DFT results

* Y2PdAg (P4/mmm): r2SCAN cell parameter a 3.547 Å, cell parameter along the c axis 7.191 Å, D_calc 7.198 g/cm3, nearest-neighbor distance averaged over all atoms 3.059 Å, shortest center-to-vertex distance in the Ag coordination polyhedron 3.142 Å, maximum distance from Ag to its first-shell neighbors 3.596 Å
* ordered Hg0.4Zn0.6S (R3m): LDA (remark: without LO-TO splitting) highest optical phonon frequency at Γ 349 cm^-1
* Ba2CaB2Se6 (C2/m): PBEsol G_Hill 13.28 GPa, Young's modulus E in the Hill approximation 35.51 GPa, Γ-point frequency of the computational cell's topmost phonon branch 736.1 cm^-1, VRH Poisson's ratio 0.337, longitudinal sound speed in the polycrystalline material 3.422 km s⁻¹, transverse elastic wave velocity in the polycrystal 1.698 km s⁻¹
* NaLiSn2I6 (R3): HISS+SOC calculated lowest direct bandgap 2.524 eV, G_Hill 4.05 GPa, Young's modulus E in the Hill approximation 10.45 GPa, C11 13.53 GPa, C12 6.95 GPa, C13 5.25 GPa
* La4CuIn3 (Pmm2), -1% uniaxial strain parallel to [010]: r2SCAN cell parameter a 4.610 Å, unit-cell edge length b 4.748 Å, cell parameter along the c axis 11.32 Å, D_calc 6.456 g/cm3, nearest-neighbor distance averaged over all atoms 2.998 Å, shortest center-to-vertex distance in the La coordination polyhedron 3.045 Å
* Ca4TeSI2 (P2/m), at the lattice parameters of Ba4TeSI2: PBEsol lowest optical phonon frequency at Γ (imaginary shown as negative) -46.79 cm^-1
* Ga3AlP3Sb (R3m): PET-OMat-S (machine-learned potential) bulk modulus K 65 GPa
* YZrZn2 (Fm-3m): SevenNet-l3i5 (machine-learned potential) longitudinal sound speed in the polycrystalline material 4.362 km s⁻¹, transverse elastic wave velocity in the polycrystal 2.167 km s⁻¹, elastic-constant Debye temperature TD 263.9 K
* ScSbO4 (P21/c): PBEsol ΔEf -2.39 eV per atom
* HfZr2N (C2): r2SCAN+SOC V/N 18.0 A^3/atom
* In2Ga2As3Sb (P3m1), +1.6% uniaxial strain along [1-100]: r2SCAN V/N 27.4 A^3/atom
* paramontroseite VO2: PBEsol V/N 10.4 A^3/atom; vs expt.: volume 11.21 Å³/atom (diffraction)
* Ti6ReMoNi4 (I4/mmm): SevenNet-l3i5 (machine-learned potential) ΔEf -0.41 eV per atom
* VMnIrNi (Pmmm), +1% uniaxial strain parallel to [100]: PBEsol (remark: doubtful) V/N 12.0 A^3/atom
* CsKScBiSe4 (P2/m): PBEsol (remark: without LO-TO splitting) highest optical phonon frequency at Γ 229 cm^-1
* Ti3Ge (Pm-3m): PET-OMAD-S (machine-learned potential) lowest optical phonon frequency at Γ (imaginary shown as negative) 199.5 cm^-1